DFT results

## rhombohedral NaTiSe2 (R-3m)
AM05 results
DOS near E_F (about ±0.2 eV): 0.610 states/eV per atom
mean Fermi speed: 2.877 10⁵ m/s
spin polarisation in the vicinity of the Fermi level: 18.02 %
maximum atom-resolved spin moment: 0.323 μB

## hexagonal La2O2S
PET-OMAD-S (machine-learned potential) results
V/N: 20 A^3/atom
observed: volume = 19.70 Å³/atom (diffraction)